r²SCAN run on cubic Ti (Im-3m, No. 229) finished: a-axis lattice constant = 3.253 Å, density = 4.618 g cm⁻³, average nearest-neighbour interatomic distance = 2.817 Å [lab value: a = 3.32 Å (β, bcc, above 880 C), density 4.4 g/cm³ (β, bcc, high-temperature phase)]
r2SCAN+D3(BJ) run on orthorhombic SnF2Br2 (Cmmm, No. 65) finished: a-axis lattice constant = 4.178 Å, b-axis lattice constant = 15.82 Å, lattice constant c = 4.175 Å, density = 3.810 g cm⁻³, average nearest-neighbour interatomic distance = 2.229 Å, smallest first-neighbour distance of tin = 2.087 Å
rev-vdW-DF2 run on monoclinic InVP2Cl2 (Pm, No. 6), biaxially strained by -0.5% in the (100) plane finished: a-axis lattice constant = 4.530 Å, b-axis lattice constant = 3.389 Å, lattice constant c = 8.176 Å, density = 3.954 g cm⁻³, average nearest-neighbour interatomic distance = 2.434 Å, smallest first-neighbour distance of chlorine = 2.342 Å
PBEsol run on orthorhombic BaTiO3 (C2221, No. 20), biaxially strained by +2.4% in the (001) plane finished: a-axis lattice constant = 5.846 Å, b-axis lattice constant = 10.09 Å, lattice constant c = 13.76 Å, density = 5.726 g cm⁻³, average nearest-neighbour interatomic distance = 2.074 Å, smallest first-neighbour distance of barium = 2.762 Å [lab value: unstrained BaTiO3 (phase not stated): density 6.02 g/cm³ (with 0.45 wt% Fe2O3)]
PBEsol run on hexagonal LiNa2CuSe2 (P-6m2, No. 187) finished: a-axis lattice constant = 4.150 Å, lattice constant c = 7.913 Å, density = 3.860 g cm⁻³, average nearest-neighbour interatomic distance = 2.629 Å
PBEsol run on trigonal ordered Sc0.25Al0.75N (P3m1, No. 156) finished: a-axis lattice constant = 3.199 Å, lattice constant c = 10.25 Å, density = 3.325 g cm⁻³, average nearest-neighbour interatomic distance = 1.916 Å, smallest first-neighbour distance of aluminum = 1.888 Å, distance from aluminum to the furthest atom in its first coordination sphere = 1.930 Å
PBEsol run on tetragonal CaTi2Pb2 (P4/nmm, No. 129), at a pressure of 4 GPa finished: a-axis lattice constant = 4.321 Å, lattice constant c = 12.70 Å, density = 7.705 g cm⁻³, average nearest-neighbour interatomic distance = 2.858 Å, smallest first-neighbour distance of titanium = 2.675 Å, distance from titanium to the furthest atom in its first coordination sphere = 3.055 Å
PBE run on orthorhombic BaSrZr2O6 (Amm2, No. 38), biaxially strained by +1.6% in the (100) plane finished: a-axis lattice constant = 8.334 Å, b-axis lattice constant = 6.041 Å, lattice constant c = 6.053 Å, density = 5.487 g cm⁻³, average nearest-neighbour interatomic distance = 2.221 Å, smallest first-neighbour distance of oxygen = 2.066 Å
PBEsol run on Pb3Si5C4 (P3m1), at 12 GPa finished: a-axis lattice constant = 3.231 Å, lattice constant c = 20.22 Å, density = 7.358 g cm⁻³, average nearest-neighbour interatomic distance = 2.016 Å, smallest first-neighbour distance of carbon = 1.613 Å, distance from carbon to the furthest atom in its first coordination sphere = 1.813 Å
PBE run on Au9Ag2CuIn3 (P3m1), at 6 GPa finished: a-axis lattice constant = 4.510 Å, lattice constant c = 16.65 Å, density = 13.57 g cm⁻³, average nearest-neighbour interatomic distance = 2.687 Å, smallest first-neighbour distance of gold = 2.544 Å, distance from gold to the furthest atom in its first coordination sphere = 3.348 Å
PBEsol run on Zn2Te3O8 (C2/c) finished: a-axis lattice constant = 12.57 Å, b-axis lattice constant = 5.209 Å, lattice constant c = 11.68 Å, density = 5.647 g cm⁻³, average nearest-neighbour interatomic distance = 1.939 Å, β (conventional cell) = 99.38 deg [lab value: a = 12.681, b = 5.2, c = 11.786 Å (single crystal, single-crystal X-ray diffraction, on the paper's own axes)]
LDA run on eta2-AlCu (C2/m), +1.2% biaxial strain in the (001) plane finished: a-axis lattice constant = 11.99 Å, b-axis lattice constant = 4.071 Å, lattice constant c = 6.764 Å, density = 5.588 g cm⁻³, average nearest-neighbour interatomic distance = 2.436 Å, smallest first-neighbour distance of aluminum = 2.366 Å [lab value: unstrained AlCu (η, C2/m): density 5.31 g/cm³]
PBEsol run on Sb4S3SeTe2, 2D slab finished: a-axis lattice constant = 4.015 Å, b-axis lattice constant = 6.941 Å, average nearest-neighbour interatomic distance = 2.766 Å, distance between the outermost atomic planes = 6.946 Å, smallest first-neighbour distance of sulfur = 2.643 Å, distance from sulfur to the furthest atom in its first coordination sphere = 2.993 Å
r²SCAN run on monoclinic Pt3PdGe2Si2 (Pm, No. 6) finished: a-axis lattice constant = 5.695 Å, b-axis lattice constant = 3.629 Å, lattice constant c = 6.090 Å, density = 11.78 g cm⁻³, average nearest-neighbour interatomic distance = 2.435 Å, β (conventional cell) = 90.28 deg
LDA run on trigonal ordered AlAs0.5Sb0.5 (P3m1, No. 156), uniaxial strain ε = +2% along [1-100] finished: a-axis lattice constant = 4.207 Å, lattice constant c = 13.64 Å, density = 4.035 g cm⁻³, average nearest-neighbour interatomic distance = 2.520 Å, smallest first-neighbour distance of arsenic = 2.459 Å, distance from arsenic to the furthest atom in its first coordination sphere = 2.537 Å
PBEsol run on rhombohedral K2Br3 (R-3c, No. 167), at a pressure of 2 GPa finished: a-axis lattice constant = 8.483 Å, lattice constant c = 14.59 Å, density = 3.483 g cm⁻³, average nearest-neighbour interatomic distance = 3.100 Å, smallest first-neighbour distance of bromine = 3.100 Å, distance from bromine to the furthest atom in its first coordination sphere = 3.121 Å
r²SCAN run on tetragonal TiMoCu2 (P4mm, No. 99) finished: a-axis lattice constant = 3.159 Å, lattice constant c = 5.583 Å, density = 8.072 g cm⁻³, average nearest-neighbour interatomic distance = 2.604 Å
PBEsol run on trigonal ScLuIn2O6 (P-3m1, No. 164), at a pressure of 5 GPa finished: a-axis lattice constant = 3.500 Å, lattice constant c = 12.06 Å, density = 7.077 g cm⁻³, average nearest-neighbour interatomic distance = 2.096 Å, mean bond length between the In site and its 5 nearest neighbours = 2.058 Å
PBE+D3(BJ) run on monoclinic VBrCl (Cm, No. 8), at a pressure of 0.5 GPa finished: a-axis lattice constant = 6.015 Å, b-axis lattice constant = 3.664 Å, lattice constant c = 5.935 Å, density = 4.224 g cm⁻³, average nearest-neighbour interatomic distance = 2.504 Å, smallest first-neighbour distance of chlorine = 2.469 Å
PBEsol run on rhombohedral B6N5P (R3, No. 146), biaxially strained by -3.6% in the (0001) plane finished: a-axis lattice constant = 4.452 Å, lattice constant c = 13.34 Å, density = 3.610 g cm⁻³, average nearest-neighbour interatomic distance = 1.564 Å, smallest first-neighbour distance of phosphorus = 1.777 Å, distance from phosphorus to the furthest atom in its first coordination sphere = 1.811 Å
PBE+U run on orthorhombic EuNdCuS3 (Pnma, No. 62) finished: a-axis lattice constant = 11.12 Å, b-axis lattice constant = 4.087 Å, lattice constant c = 11.51 Å [lab value: a = 11.044, b = 4.066, c = 11.415 Å (X-ray powder diffraction, on the paper's own axes)]
r²SCAN run on Ti3C2 MXene (P63/mmc, No. 194) finished: a-axis lattice constant = 3.067 Å, lattice constant c = 15.13 Å, density = 4.516 g cm⁻³, average nearest-neighbour interatomic distance = 2.091 Å
PBE run on tetragonal VN (P4/nmm, No. 129), at a pressure of 4 GPa finished: a-axis lattice constant = 2.868 Å, lattice constant c = 4.203 Å, density = 6.241 g cm⁻³, average nearest-neighbour interatomic distance = 2.037 Å, smallest first-neighbour distance of nitrogen = 2.037 Å, distance from nitrogen to the furthest atom in its first coordination sphere = 2.156 Å [lab value: VN (cubic, Fm-3m) at ambient pressure: density 6.11 g/cm³]
PBEsol run on rhombohedral InCu3O2 (R-3m, No. 166), at a pressure of 5 GPa finished: a-axis lattice constant = 5.549 Å, lattice constant c = 9.661 Å, density = 6.526 g cm⁻³, average nearest-neighbour interatomic distance = 1.912 Å, smallest first-neighbour distance of oxygen = 1.826 Å, distance from oxygen to the furthest atom in its first coordination sphere = 1.826 Å